HSE06 gives TiTaMo2 in F-43m a B_0 of 219 GPa.

PBEsol gives Al5P4Sb in I-4, no. 82 a B_0 of 79 GPa.

PBEsol gives NaHfZrN3 in C2/m, no. 12 a B_0 of 141 GPa.

MACE-MPA-0 (machine-learned potential) gives Ba2LaAsO6 in C2/m, no. 12 a B_0 of 122 GPa.

MACE-MPA-0 (machine-learned potential) predicts that BaCd2O3 in P-3m1, no. 164 has a B_0 of 96 GPa.

r2SCAN predicts that Cd3SnS3Se in R3m, no. 160 has a B_0 of 73 GPa.

PBEsol gives BaAs2 in C2/c a B_0 of 47 GPa.

PBEsol predicts that HgMgS2 in P3m1, no. 156 has a B_0 of 59 GPa.

PBEsol predicts that CaPdSn in P4/nmm has a B_0 of 56 GPa.

PET-MAD-S 1.6+D3(BJ) (machine-learned potential) predicts that HgGaI4 in P-1, no. 2 has a B_0 of 11 GPa.

PBEsol predicts that ZnInGaSe4 in I-4, no. 82 has a B_0 of 39 GPa.

PBEsol predicts that La6GaFeO2 in Fm-3m, no. 225 (remark: not the ground state) has a B_0 of 73 GPa.

PET-OMat-S (machine-learned potential) predicts that YNbO4 (yttrium orthoniobate) in P2/c, no. 13 has a B_0 of 142 GPa.

r2SCAN predicts that rock salt tin(II) selenide has a B_0 of 53 GPa. When SnSe (Pnma) is measured, the bulk modulus is 31 GPa (isothermal).

PBEsol gives LiIn2BiS2 in I-4m2 a B_0 of 34 GPa.

PET-OMat-S (machine-learned potential) gives Ti4CdC2P in P-6m2, no. 187 a B_0 of 132 GPa.

PBEsol predicts that La2Lu3ZrGa4 in C222, no. 21 has a B_0 of 67 GPa.

PBEsol gives V3Pd2 in I4/mmm, no. 139 a B_0 of 200 GPa.

r2SCAN predicts that GaAlSb2 in P2/m, no. 10 has a B_0 of 52 GPa.

PBEsol predicts that Ga2InSb2 in P-3m1, no. 164 has a B_0 of 43 GPa.

PET-OMat-S (machine-learned potential) predicts that MgAl2B6 in P6/mmm, no. 191 has a B_0 of 189 GPa.

PET-OMat-S (machine-learned potential) predicts that InAl2NP2 in Imm2, no. 44 has a B_0 of 91 GPa.

PBEsol gives Cs2Na3H5 in C2/m a B_0 of 16 GPa.

PET-OMat-S (machine-learned potential) gives RuRh2Al4 in Cmmm, no. 65 a B_0 of 157 GPa.